First-principles data

HfSnSi2O8 (I-4m2); DFT-LDA (remark: doubtful: it includes the strain energy of another functional's geometry); energy of mixing ΔE_mix (reference states: HfSiO4 and SnSiO4, both in space group I41/amd): -5.511 meV/atom
AgAl (11-20) (R-3m), thickness t = 8.8 Å; GGA-PBE; density of states N(E) averaged over approximately E_F ± 0.2 eV: 0.408 states/eV per atom
Al2NP (P3m1), Ge substituting for P, 1 in 9; GGA-PBEsol; lattice parameter a: 3.432 Å; c lattice constant: 5.869 Å; average distance from the dopant site to its 4 nearest neighbors: 2.369 Å; ΔV/V (per-atom volumes): 0.200 %
HfIrSi2 (Pmn21), (100) surface, 12.1 Å film; GGA-PBEsol; density of states N(E) averaged over approximately E_F ± 0.2 eV: 0.429 states/eV per atom
Al5P3As2 (R3m), (11-20) surface, 5.9 Å film; SevenNet-0+D3(BJ) (machine-learned potential); surface energy σ: 0.99 J/m^2
rock-salt SrO (Fm-3m); DFT-LDA; volume per atom: 16.4 Å³/atom; vs expt.: volume 17.19 Å³/atom (298 K, diffraction)
β-Y2Si2O7; GGA-PBE; lattice parameter a: 6.914 Å; unit cell dimension b: 9.063 Å; c lattice constant: 4.782 Å; β (conventional cell): 102.0 deg; vs expt.: a = 6.9, b = 8.98, c = 4.72 Å (on the paper's own axes)
ordered Sn0.25Ge0.75 (P3m1), Sb-on-Ge substitution (next to 1 Ge and 3 Sn), substituted fraction x = 1/27; PBE+D3(BJ); ΔE_sub: 0.49 eV
InBi (10-10) (P6_3/mmc), thickness t = 14.4 Å; PBE+D3(BJ) (remark: doubtful: it includes the strain energy of another functional's geometry); surface energy σ: 0.49 J/m^2
thenardite-type Ag2SO4 (010), thickness t = 5.7 Å; HSE06@PBE; ionisation energy: 7.69 eV
PbSc2SnO6 (R3); DFT-LDA; hole conductivity effective mass (directional harmonic mean): 2.640 m_0
GeSiN2O (001) (P2_1), thickness t = 9.7 Å; HSE06@PBE; computed VBM–CBM gap: 3.96 eV